formula  space group  system  method  remark  result  measured
SnGa  #166  -  SevenNet-0 (machine-learned potential)  doubtful: it relaxed to a cell whose proportions differ from the given one's by over 8%  enthalpy of formation 0.0 eV/atom  -
ordered In0.8Ga0.2Bi  #160  -  rSCAN  -  calculated band gap 0.0 eV  -
TaAlBa2O6  #123  -  SCAN  -  directionally averaged hole effective mass (harmonic mean) 1.468 mₑ  -
InSb-IV  Cmcm  +1.6% uniaxial strain along [001]  GGA-PBEsol  -  average volume per atom 27 Å^3/atom  unstrained InSb (F-43m): volume 34.12 Å³/atom (diffraction)
anatase-type SnO2  -  -  GGA-PBE  -  CBM effective mass 0.21 mₑ  SnO2 (P42/mnm): electron mass 0.3 m_e (density-of-states)
Mg2LiO4  #74  -  GGA-PBEsol  -  theoretical density 2.696 g/cm³; avg. NN distance r_NN 1.837 angstrom; unit cell dimension a 5.711 angstrom; b-axis lattice constant 6.481 angstrom; c-axis lattice parameter 7.957 angstrom; mean first-shell distance ⟨R⟩ for the Mg site 2.094 angstrom  -
WPtS4  R3m  -  PBE+D3(BJ)  -  calculated band gap 0.0 eV  -
NiPtAg6Cu8  Pm  +1.2% biaxial strain in the (010) plane  EAM (force field)  -  average volume per atom 14 Å^3/atom  -
NiAs-type MoN  P63/mmc  -  PBE+SOC  -  density of states within about 0.2 eV of the Fermi energy 0.473 states/eV per atom; average band velocity magnitude at E_F 6.825 10⁵ m/s  -
V2LaLi2O7  #139  -  PBE+U  -  enthalpy of formation -2.8 eV/atom  -
CsCl-type ZnEr  -  ε_[110] = +2%, uniaxial  PET-OMat-S (machine-learned potential)  -  strain energy 2.333 meV atom⁻¹; σ_uniaxial (tensile > 0) 1.707 GPa  -
Pt3SSe5  #146  +1.5% (0001) biaxial strain  PBE+D3(BJ)  -  unit cell dimension a 6.571 angstrom; c-axis lattice parameter 14.14 angstrom; theoretical density 9.535 g/cm³; avg. NN distance r_NN 2.490 angstrom; shortest center-to-vertex distance in the Pt coordination polyhedron 2.437 angstrom; largest Pt–ligand distance in the first coordination shell 2.540 angstrom  -
BiSbTe3  -  two-dimensional structure  HSE  -  ionization potential 5.3 eV  -
Y2Cl3  #12  +3.6% (001) biaxial strain  r²SCAN  -  calculated minimum direct band gap 1.111 eV  Y2Cl3 (C2/m): optical gap 1.14 eV (at room temperature, from optical reflectance, on a pressed powder)
AuInS3  #9  +1.5% (001) biaxial strain  GGA-PBEsol  -  largest S–ligand distance in the first coordination shell 2.646 angstrom; strain perpendicular to the (001) plane -0.455 %  -
CdNiMn2  #123  -  vdW-DF2  doubtful: it includes the strain energy of another functional's geometry  enthalpy of formation 0.1 eV/atom  -